Calculated properties

Formula, Space group, System, Functional, Remark, Highest zone-center phonon frequency [cm⁻¹], measured
CuAlS₂, P6₃/mmc, -, PBEsol+D3(BJ), without LO-TO splitting, 517, "CuAlS2 (I-42d): highest zone-centre phonon = 446 cm⁻¹ (single crystal, 300 K, Raman scattering)"
L12 FePd₃, Pm3̄m, 7.5 GPa, hybrid DFT (HSE06), without LO-TO splitting, 239, -
CoTe₂, Pnnm, -, DFT (PBEsol), without LO-TO splitting, 232, -
BaCu₂GeSe₄, I222, "+1.5% biaxial strain parallel to (001), zero out-of-plane strain", PET-MAD-S 1.6+D3(BJ) (machine-learned potential), without LO-TO splitting, 268, -
Ti4GaSnN2, P-6m2, -, DFT (PBEsol), without LO-TO splitting, 592, -
HfGa₂Al, I4/mmm, -, PET-OMat-S (machine-learned potential), without LO-TO splitting, 310, -
Cu₂InScSe₃S, P1, in the Cu₂InAlSe₃S lattice, SevenNet-0 (machine-learned potential), without LO-TO splitting, 312, -
ordered Cs₀.₅Na₀.₅InO, Cm, -, hybrid DFT (HSE06), without LO-TO splitting, 415, -
AsSeCl, P3m1, 4 GPa, HSE06+D3, without LO-TO splitting, 303, -
FrAg₄Br₅, Immm, -, DFT (PBEsol), without LO-TO splitting, 147, -
pyrite-type SiO₂, -, -, DFT (PBEsol), without LO-TO splitting, 807, SiO2 (P42/mnm): highest zone-centre phonon = 966.2 cm⁻¹ (Raman)
delafossite CuInO₂, R3̄m, -, WC, without LO-TO splitting, 652, "highest zone-centre phonon = 678 cm⁻¹ (3-layer polytype, powder, Raman)"